DFT results

Calculations on KLaO₆Sn₂ (P4/mmm, no. 123) with DFT (PBEsol) yield a second-order elastic constant C33 of 300.6 GPa, a second-order elastic constant C44 of 76.71 GPa, a Poisson's ratio (Hill) of 0.264, a vL (polycrystal) of 6.573 km s⁻¹, a vt (polycrystal) of 3.720 km s⁻¹ and a Debye characteristic temperature from elastic data of 518.5 K.

With DFT (LDA), we obtain for WSe2 (P-6m2) (+3% biaxial strain in the (0001) plane, other dimensions held) a calculated E_gap of 0.81 eV. In the lab, unstrained WSe2 (2H, P63/mmc) shows a band gap of 1.2 eV.